How well do first-principles methods describe MoO3 (Pnma)?

Volume. Calculations give 14.62 Å³/atom with HSE06 and 13.8 Å³/atom with r2SCAN. Measurements give 12.68 Å³/atom (293 K, diffraction).

Electronic dielectric constant. Calculations give 5.43 with r2SCAN shifted to the HSE06 gap and 4.84 with HSE06. In the lab it is 5.7.

Band gap. Calculations give 2.09 eV with r2SCAN and 2.99 eV with HSE06. Measurements give 3.05 eV (optical gap, direct edge, optical spectra), 2.9 eV (crystalline), 3.0 eV (orthorhombic layered) and 3.2 eV (orthorhombic alpha-MoO3).